Computed values

According to GGA-PBEsol, the (010) orthorhombic Ag₂O₃ surface (space group Fdd2, orthorhombic) (film thickness 6.4 Å) has an ionization energy of 6.6 eV.
According to SevenNet-l3i5 (machine-learned potential), the (11-20) surface of ScAlO3 (space group R3c) (5.1 Å film) has a surface energy of 1.3 J/m2.
At the SevenNet-0 (machine-learned potential) level, the (11-20) rhombohedral LaAlO₃ surface (film thickness 5.4 Å) shows a surface energy of 1.1 J/m2.
According to GGA-PBE, the (100) surface of Al3PAs2 (space group I-4m2) (6.0 Å film) has a surface energy of 0.8 J/m2.
At the LDA level, monoclinic Bi₅Sb₃Te₃Se₃ (space group Cm, monoclinic) shows an energy of mixing from Bi8Te3Se3 and Sb8Te3Se3 in the C2/m structure of 12.78 meV/atom.
According to SCAN, a neutral Al interstitial in trigonal InGaAlP₃ (space group P3m1, trigonal) (24-atom cell, μ_i = μ_i(pure element)) (remark: doubtful: it includes the strain energy of another functional's geometry) has a formation energy of 3.4 eV.
According to rev-vdW-DF2, a two-dimensional structure of hexagonal WS₂ (space group P6₃/mmc, hexagonal) (2-layer stack) has an electron affinity of 4.1 eV. When WS2 (R3m) is measured, the electron affinity is 3.62 eV (film, 1 layer, inverse photoemission with UPS).
According to HSEsol, bulk Janus 3R-MoSSe has a theoretical smallest direct gap of 2.253 eV.
According to HSE06, a two-dimensional structure of rhombohedral MoSTe (space group R3m, rhombohedral) (thickness 1 layer) (remark: doubtful) has an ionization energy of 6.3 eV.
At the revPBE+D3(BJ) level, a two-dimensional structure of Ga₂TeSe (remark: doubtful: it includes the strain energy of another functional's geometry) shows a formation energy of -0.3 eV/atom.
According to AM05, monoclinic SnSiGe₂ (space group C2/m, monoclinic) has a theoretical band gap of 0.0 eV.
At the LDA level, the (11-20) trigonal GeSi₅ surface (space group P3m1, trigonal) (hydrogen-terminated film, 3.9 Å thick) shows an electron affinity of 2.9 eV.